In experiments on MgAg (Pm-3m), the volume is 18.00 Å³/atom (diffraction). At the PET-MAD-S 1.6 (machine-learned potential) level, B2 MgAg (space group Pm3̄m) shows a volume per atom of 18.0 Å^3/atom.

Experimentally, CdS (β) has a band gap of 2.5 eV (single crystal). At the PBE+SOC level, cadmium sulphide (space group P6₃/mmc) shows a calculated bandgap energy of 0.75 eV.

In the lab, MgAu (Pm-3m) shows a volume of 17.48 Å³/atom (diffraction). According to DFT-PBEsol, CsCl-type MgAu has a volume per atom of 17.3 Å^3/atom.

According to DFT-PBEsol, silver bismuth telluride (space group R3̄m) has a DOS within ~0.2 eV of E_F of 0.200 states/eV per atom, an average band velocity magnitude at E_F of 5.476 10⁵ m/s, a Hill-averaged shear modulus G_H of 20.54 GPa, an aggregate Young's modulus Y (VRH) of 55.20 GPa, an elastic tensor component C11 of 86.65 GPa and an elastic tensor component C12 of 43.03 GPa.

At the DFT-PBEsol level, B2 ZrRu (space group Pm-3m) (+3% biaxial strain in the (001) plane, other dimensions held) shows a calculated bandgap energy of 0.00 eV.

According to DFT-PBEsol, TiRhNiAl (space group P4mm) has a volume per atom of 13.2 Å^3/atom.

At the DFT-PBEsol level, ordered AlP₀.₇₅As₀.₂₅ (space group R3m) shows a n_∞ (orientational average) of 2.934 and a linear birefringence (e-ray index minus o-ray index) of -0.001.

At the DFT-PBE level, Sr2NH (space group R-3m) shows a calculated bandgap energy of 1.82 eV.